Computed values

Q: What does PET-OMat-S (machine-learned potential) give for Zr2Ru3IrSi2Ge (Amm2)?
A: The V/N is 15.5 Å³ per atom.

Q: What does HSE06 give for Au3InSn3 (R-3)?
A: The V/N is 25.0 Å³ per atom.

Q: What does PBEsol give for GeVW (P4/nmm)?
A: The V/N is 15.1 Å³ per atom.

Task: estimate the PET-MAD-S 1.6 (machine-learned potential) result for PoS2Sn6Te3 (C2/m) (+1.5% strain applied along the [010] axis).
Answer: V/N 30.9 Å³ per atom

Task: estimate the PET-MAD-S 1.6 (machine-learned potential) result for CdPbSe4Sn2 (Cmme).
Answer: V/N 26.8 Å³ per atom

Task: estimate the MACE-MPA-0 (machine-learned potential) result for In3AuAl3Ge2 (P-62m) (-2.4% biaxial strain in the (10-10) plane).
Answer: V/N 20.7 Å³ per atom

Task: estimate the HSE06+D3 result for α-CO (under 1 GPa).
Answer: V/N 18.7 Å³ per atom

Q: What does r²SCAN give for AlAu4Ga3O8 (P1)?
A: The V/N is 14.6 Å³ per atom.

Task: estimate the PBEsol result for OZr3 (P6322).
Answer: V/N 17.4 Å³ per atom
As measured, OZr3 (R-3c) has a volume of 17.83 Å³/atom (diffraction).

Q: What does r²SCAN give for Ir4Cu5Al3 (P3m1)?
A: The V/N is 13.2 Å³ per atom.

Task: estimate the r2SCAN+D3(BJ) result for S3Se5W4 (Pm) (under biaxial strain of -1.6% in the (001) plane).
Answer: V/N 19.0 Å³ per atom

Q: What does rev-vdW-DF2 give for Hf2Se4Te2Zr (Cm)?
A: The V/N is 26.7 Å³ per atom.

Q: What does SevenNet-l3i5 (machine-learned potential) give for FeHf3Sc2 (P63/mmc)?
A: The V/N is 21.3 Å³ per atom.

Q: What does PBEsol give for Mo2Nb2V3 (R-3m)?
A: The V/N is 14.9 Å³ per atom.

Q: What does PBEsol give for Mo5Ti3 (P4/mmm)?
A: The V/N is 15.3 Å³ per atom.

Q: What does HSE06 give for Ba3OS4Si (R3m) (under 1 GPa)?
A: The V/N is 27.4 Å³ per atom.

Q: What does MACE-MPA-0 (machine-learned potential) give for GaIn5S8 (I-4)?
A: The V/N is 24.7 Å³ per atom.

Task: estimate the PBEsol result for Cu2O (Fd-3m).
Answer: V/N 24.2 Å³ per atom
Measurements on Cu2O (Pn-3m) find a volume of 12.96 Å³/atom (diffraction).

Q: What does r²SCAN give for Rh6W7 (R-3m)?
A: The V/N is 15.1 Å³ per atom.

Task: estimate the PET-OMat-S (machine-learned potential) result for EuSrTi2O6 (I-42m).
Answer: V/N 12.2 Å³ per atom

Task: estimate the r²SCAN result for Mn3Se6V (R-3) (under biaxial strain of -1.6% in the (0001) plane).
Answer: V/N 20.6 Å³ per atom

Task: estimate the MACE-MPA-0 (machine-learned potential) result for Cu4Pd (P42/m).
Answer: V/N 12.8 Å³ per atom
When it is measured, the volume is 12.44 Å³/atom (diffraction).

Task: estimate the SevenNet-l3i5 (machine-learned potential) result for AlInTe2 (Cm) (+1.5% strain applied along the [100] axis).
Answer: V/N 33.4 Å³ per atom

Q: What does PBEsol give for CdGeMg (F-43m)?
A: The V/N is 21.7 Å³ per atom.